DFT results

According to PBE, trigonal MgPb$_2$Br$_6$ (P$\bar{3}$m1) has a cell volume per atom of 31.9 A^3/atom.
According to PBEsol, hexagonal ordered W$_{0.375}$Mo$_{0.625}$N (P$\bar{6}$m2) (pressurized to 10 GPa) has a cell volume per atom of 9.7 A^3/atom.
According to PBE, a 2D sheet of AsNbSe$_4$ (in the AsNbS$_4$ lattice) has a calculated band-gap energy of 0.00 eV.
According to PBE, monoclinic Mo$_2$TiHfSi$_4$ (Pm) (remark: doubtful) has a DOS within ~0.2 eV of E$_F$ of 0.329 states/eV per atom.
At the LDA level, trigonal Ga$_2$CS (P3m1) shows an elastic stiffness coefficient c$_{13}$ of 33.91 GPa, an elastic stiffness coefficient c$_{33}$ of 179.8 GPa, an elastic stiffness coefficient c$_{44}$ of 38.20 GPa, a polycrystalline Poisson's ratio ν (Hill average) of 0.248, an isotropic aggregate V$_P$ of 6.063 km/s and a transverse acoustic velocity v$_T$ in polycrystalline form of 3.511 km/s.
According to LDA, trigonal MnCd$_3$As$_2$I$_2$ (P3m1) (ferromagnetic order) has a largest single-site spin moment (m$_{max}$) of 3.895 Bohr magnetons.
At the LDA level, monoclinic SnGe$_{13}$ (Cm) (remark: doubtful: the gap is so narrow that the bands may be crossed or inverted) shows a calculated lowest direct bandgap of 0.070 eV.
According to SevenNet-l3i5 (machine-learned potential), orthorhombic Ti$_2$N$_2$O (Cmc2$_1$) (biaxially strained by +0.75% in the (010) plane) has a cell volume per atom of 16.8 A^3/atom.
At the PET-OMat-S (machine-learned potential) level, Ni2AgSn (Fm-3m) shows a shear modulus (VRH average) of 26.83 GPa, a Hill Young's modulus E$_H$ of 75.43 GPa, an elastic stiffness coefficient c$_{11}$ of 139.1 GPa, an elastic stiffness coefficient c$_{12}$ of 130.4 GPa, an elastic stiffness coefficient c$_{44}$ of 70.05 GPa and a polycrystalline Poisson's ratio ν (Hill average) of 0.406.
At the SevenNet-0 (machine-learned potential) level, hexagonal tungsten trioxide (P6/mmm) (pressurized to 5 GPa) shows a cell volume per atom of 15.2 A^3/atom. Experiment gives WO3 (P6/mmm) at ambient pressure a volume of 14.99 Å³/atom (diffraction).
At the WC level, GaP (P63/mmc) (at 3 GPa) shows a DOS within ~0.2 eV of E$_F$ of 0.111 states/eV per atom.
According to rev-vdW-DF2, orthorhombic NbZrHfN$_3$ (Imm2) (+1.6% biaxial strain in (001), no Poisson relaxation) has a DOS within ~0.2 eV of E$_F$ of 0.328 states/eV per atom, an E(ε) − E(0) of 11.60 meV per atom and a mean in-plane stress (negative in compression) of 9.785 GPa.